When ThCr2Si2-type BaZn2P2 is calculated with DFT (PBEsol), the atomic volume is 20 Å3/atom. In the lab, it shows a volume of 21.37 Å³/atom (diffraction).
We ran r²SCAN+SOC on a neutral Zr vacancy in ZrTa2C3 in P-3m1 (24 atoms per supercell) and found that its density of states within about 0.4 eV of the Fermi energy is 0.239 states/eV per atom.
When the (110) surface of Ca3SnH2 in Cmcm (20.7 Å film) is calculated with DFT (PBEsol), the VBM depth below vacuum is 2.9 eV.
We ran DFT (LDA) on a neutral Ge antisite on the Hf site in hafnium germanate (HfGeO4) in I4_1/a (24-atom supercell, elemental reference states) (remark: doubtful: it includes the strain energy of another functional's geometry) and found that its formation energy is 8.3 eV.
When the (001) surface plane of trirutile-type magnesium ditantalate (4.6 Å slab) is calculated with PBE0@PBE, the E_vac − E_CBM is 4.6 eV.
We ran RPBE on the (10-10) surface plane of wurtzite boron nitride (6.6 Å slab) and found that its VBM depth below vacuum is 5.7 eV.
When the (110) surface of chalcopyrite CuInSe2 in I-42d (6.2 Å film) is calculated with PBE+D3(BJ), the E_vac − E_CBM is 4.1 eV. Measurements on CuInSe2 (chalcopyrite, I-42d) find an electron affinity of 4.6 eV (300 K).
When Pd2Ni5 in C2/m is calculated with DFT (LDA), the magnetization M is 0.6 μB/atom.
We ran DFT (PBEsol) on P substituting for N in Ti2NbCN2 in Immm (10% P) and found that its lattice parameter a is 3.067 angstrom, its unit-cell edge length b is 4.341 angstrom, its cell length c is 9.258 angstrom, its mean dopant–neighbour distance over the 6 closest atoms is 2.333 angstrom and its change in average atomic volume is 3.685 %.
When Ti2Br3Cl5 in P1 is calculated with PET-MAD-S 1.6+D3(BJ) (machine-learned potential), the bulk modulus B is 13 GPa.
When I-site Se in Ba2OI2 in Ibam (doped with 12.5% selenium) is calculated with DFT (PBE), the lattice parameter a is 7.720 angstrom, the unit-cell edge length b is 13.89 angstrom, the cell length c is 6.821 angstrom, the mean dopant–neighbour distance over the 10 closest atoms is 3.799 angstrom and the change in average atomic volume is -1.564 %.
When the (010) surface plane of VW2Si6 in C2/m (4.5 Å slab) is calculated with DFT (PBEsol), the density of states within about 0.2 eV of the Fermi energy is 0.671 states/eV per atom.
We ran DFT (LDA) on Zn2SiGeP4 in I-4 and found that its electron effective mass m* is 0.46 m0.
We ran DFT (PBEsol) on magnesium metasilicate (MgSiO3) in C2/m and found that its bulk modulus B is 171 GPa. As measured, MgSiO3 (perovskite, Pnma) has a bulk modulus of 254 GPa (K' fixed at 4, high-pressure X-ray diffraction).
We ran DFT (PBEsol) on the (110) surface plane of LT-TiPtGe (10.5 Å slab) and found that its average nearest-neighbor distance is 2.511 angstrom, its extent of the slab's atomic coordinates along the surface normal is 8.399 angstrom and its shortest nearest-neighbor distance is 2.469 angstrom.
When WFeCo2P2 in Pmn2_1 is calculated with MACE-MPA-0 (machine-learned potential), the softest optical mode frequency at q = 0 (negative if unstable) is 89.66 cm^-1.
We ran HSEsol on a two-dimensional crystal of diantimony trisulfide (Sb2S3) in R-3m (3-layer) and found that its E_vac − E_CBM is 5.2 eV.
When B substituting for Si (site 2 of 2) in SnGe5Si2 in P3m1 (1 in 8) is calculated with PET-OMAD-S (machine-learned potential), the energy of substitution is 0.9 eV.
We ran DFT (PBE) on the (10-10) surface plane of 4H-carborundum (8.0 Å thick hydrogen-passivated film) and found that its calculated Eg is 2.8 eV. When bulk SiC (4H, P63mc) is measured, the band gap is 3.2 eV (scanning tunnelling spectroscopy).
When a two-dimensional crystal of AlIn3Se4 in P1 (4-layer) is calculated with rVV10 (remark: doubtful), the E_vac − E_CBM is 4.4 eV.
When a neutral N vacancy (site 2 of 4) in tritin tetranitride (Sn3N4) in P31c (supercell size: 28 atoms, chemical potential limit: N-rich) is calculated with DFT (PBE) (remark: doubtful: it includes the strain energy of another functional's geometry), the formation energy is 0.9 eV.
When S-site Cl (next to 3 Nb) in NbMoS4 in P-6m2 (sublattice concentration 1/16) is calculated with PBE+D3(BJ), the density of states within about 0.4 eV of the Fermi energy is 0.280 states/eV per atom.
When Sr-site Sc in Sr2ZrSnO6 in I4/m (sublattice concentration 1/6) is calculated with DFT (PBEsol), the lattice parameter a is 5.677 angstrom, the cell length c is 8.254 angstrom and the change in average atomic volume is -1.531 %.
We ran WC on C54 titanium disilicide and found that its density of states within about 0.2 eV of the Fermi energy is 0.377 states/eV per atom.
We ran DFT (r2SCAN) on the (11-20) surface plane of rhombohedral lanthanum aluminium oxide in R-3c (5.4 Å slab) and found that its E_vac − E_CBM is 1.8 eV.
When the (11-20) surface plane of Pb2STe in P3m1 (8.6 Å slab) is calculated with DFT (PBE) (remark: doubtful: it includes the strain energy of another functional's geometry), the surface energy σ is 0.2 J/m^2.
We ran DFT (LDA) on Al2B3As3P2 in Cm (remark: doubtful: it includes the strain energy of another functional's geometry) and found that its ΔHf is -0.1 eV/atom.
When TiNbC2 in P4/mmm is calculated with DFT (r2SCAN) (remark: doubtful), the density of states within about 0.4 eV of the Fermi energy is 0.305 states/eV per atom and the enthalpy of mixing ΔH_mix from the Fm-3m end members TiC and NbC is -26.16 meV per atom.
We ran GLLB-SC on MgHgS2 in P-4m2 and found that its direction-averaged hole mass mh (harmonic mean) is 0.477 m0.
We ran DFT (PBE) on CrPtTe2 in P-3m1 and found that its magnetization M is 0.8 μB/atom.
When a sheet of Ga2TeSe in R3m (2 layers) is calculated with PBE0@PBE, the calculated Eg^dir is 2.246 eV. When GaTe0.5Se0.5 (alloy, monoclinic, C2/m) is measured, the band gap is 1.8 eV (nanostructure, photoluminescence).
When Al2InN3 in P-3m1 is calculated with DFT (PBE), the atomic volume is 10 Å3/atom.